Calculated properties

rock salt ZnO in Fm-3m, (110) in-plane biaxial strain of -3%, no out-of-plane cell relaxation; GW (G0W0@PBE); theoretical band gap 2.2 eV [measured: unstrained ZnO (phase not stated): band gap 3.4 eV (bulk, experimental value)]
Ga3P2As in P3m1; HSE06@PBE; theoretical band gap 2.0 eV
4H-Ge in P6_3/mmc, shear strain of +5.4% between the [1-100] and [11-20] directions; DFT (r2SCAN); theoretical band gap 0.0 eV
Ge9Si7 in Pm, (100) plane strained biaxially by +1.2%; HSE06@PBE; theoretical band gap 0.6 eV
4H-ZnS in P63mc, -1.5% biaxial strain in the (0001) plane; HSE06@PBE; theoretical band gap 3.2 eV [measured: unstrained ZnS (4H, P63mc): band gap 3.85 eV]
TiZrO4 in P-4m2, at a pressure of 4 GPa; DFT-PBE; theoretical band gap 2.4 eV [measured: TiZrO4 (alloy, Pbcn) at ambient pressure: band gap 3.65 eV (diffuse reflectance at room temperature)]
Sn2LaNaO6 in P4/mmm, at a pressure of 12 GPa; revTPSS; theoretical band gap 2.4 eV
Bi2MnTe4 in R-3m; DFT (LDA); theoretical band gap 0.2 eV [measured: band gap 0.17 eV (single crystal, 30 K, infrared interband onset)]
Sc2Li2SiGe3O12 in P1; PBE0; theoretical band gap 6.4 eV
CaSrO2 in R-3m; DFT-PBE; theoretical band gap 3.4 eV
MgSn5O6 in P4mm; HSE06@PBE; theoretical band gap 0.9 eV
VCrO4 in Pmn2_1; DFT-PBEsol; theoretical band gap 0.0 eV [measured: VCrO4 (orthorhombic VCrO4-type (phase III), Cmcm): band gap 2.62 eV (powder, 300 K, optical absorption)]
NdOCl in Cmme; DFT (r2SCAN); theoretical band gap 1.7 eV [measured: NdOCl (P4/nmm): band gap 4.57 eV (nanostructure)]
FeZr6Te2 in P-62m; DFT-PBEsol; theoretical band gap 0.0 eV
Si3C2Ge in Cm, (001) plane strained biaxially by +1.5%; r²SCAN+rVV10; theoretical band gap 0.0 eV
PbCdNa2 in F-43m; DFT (r2SCAN); theoretical band gap 0.0 eV
rutile TiO2 in P42/mnm; DFT-PBEsol; theoretical band gap 1.8 eV [measured: band gap 3.0 eV (rutile)]
Ta2O5 in Pmm2, (001) plane strained biaxially by +1.2%; PBE0@PBE; theoretical band gap 4.5 eV [measured: unstrained Ta2O5 (phase not stated): band gap 3.85 eV (crystalline)]
SnTiPb2O6 in Pmm2; DFT-PBEsol; theoretical band gap 2.1 eV
ZnMgO2 in P4/mmm, (001) plane strained biaxially by +0.75%; WC; theoretical band gap 1.4 eV [measured: Mg0.5Zn0.5O (alloy): band gap 4.5 eV (film)]
SnGeO2S2 in Cmmm; DFT-PBE; theoretical band gap 0.0 eV
ReMoS3Se in P3m1, (0001) plane strained biaxially by -3%; PBE+D3(BJ); theoretical band gap 0.0 eV
GeSiC2 in R3m; DFT-PBEsol; theoretical band gap 1.3 eV
Nb5C2N3 in R-3m, (0001) plane strained biaxially by +1.2%; DFT-PBE; theoretical band gap 0.0 eV
Ge3Si3N8 in P-6; DFT-PBEsol; theoretical band gap 3.0 eV
Ta2LiKO6 in R3, at a pressure of 6 GPa; RPBE; theoretical band gap 3.2 eV
SnSe2, free-standing 2D crystal, uniaxial ΔL/L_0 = -1.2% along the in-plane direction orthogonal to a shortest lattice vector; DFT (r2SCAN); theoretical band gap 1.0 eV
Cd4SeTe3 in I-42m; PBE+D3; theoretical band gap 0.6 eV
TiPbSr2O6 in I4/m; hybrid DFT (HSE06); theoretical band gap 3.2 eV
AlYN2 in P4/mmm; GW (G0W0@PBE); theoretical band gap 0.8 eV
Fe2LaSi2 in I4/mmm, in the LaRu2Si2 lattice; revPBE; theoretical band gap 0.0 eV
Cr2F3Cl3, free-standing 2D crystal, uniaxial ΔL/L_0 = +2.4% along the in-plane direction orthogonal to a shortest lattice vector; HSE03; theoretical band gap 3.7 eV